{"compound": "BiS2", "space_group": "C2/m", "system": "on the lattice of SbS2", "measured": "BiS2 (monoclinic high-pressure phase, C2/m): band gap = 1.1 eV (powder, UV-Vis-NIR spectroscopy)", "method": "mBEEF", "calculated band gap [eV]": 1.19}
{"compound": "Cu3AsTe4", "space_group": "I-42m", "system": "+1.5% shear strain between [110] and [001]", "method": "PBEsol", "calculated band gap [eV]": 0.00}
{"compound": "PdGeSe4", "space_group": "P2/m", "system": "+1% biaxial strain in the (100) plane", "method": "r²SCAN+D3(BJ)", "calculated band gap [eV]": 0.00}
{"compound": "ZnSe", "space_group": "R3m", "measured": "ZnSe (phase not stated): band gap = 2.82 eV (direct, low temperature)", "method": "M05", "calculated band gap [eV]": 3.34}
{"compound": "XeC2O4F2", "space_group": "C2/m", "method": "HSE06+D3(BJ)", "calculated band gap [eV]": 4.86}
{"compound": "AlZr3C", "space_group": "Pm-3m", "system": "+1% biaxial strain in the (001) plane", "method": "HSE06", "calculated band gap [eV]": 0.00}
{"compound": "NbW3Se7Te", "space_group": "P3m1", "system": "+1.5% uniaxial strain along [1-100]", "method": "HSE06+D3(BJ)", "calculated band gap [eV]": 0.00}
{"compound": "Ti6NiAl", "space_group": "Pm-3", "system": "+0.5% biaxial strain in the (001) plane", "method": "optPBE-vdW", "calculated band gap [eV]": 0.00}
{"compound": "ordered FeAl1.5Ga0.5", "space_group": "Fd-3m", "method": "BEEF-vdW", "calculated band gap [eV]": 0.00}
{"compound": "BiGaPt2Hf2", "space_group": "Fdd2", "method": "HSE06", "calculated band gap [eV]": 1.14}
{"compound": "δ-AlK3F6", "system": "+2% biaxial strain in the (001) plane", "method": "HSEsol", "calculated band gap [eV]": 8.25}
{"compound": "V4C2GaSn", "space_group": "P-6m2", "method": "SCAN+rVV10", "calculated band gap [eV]": 0.00}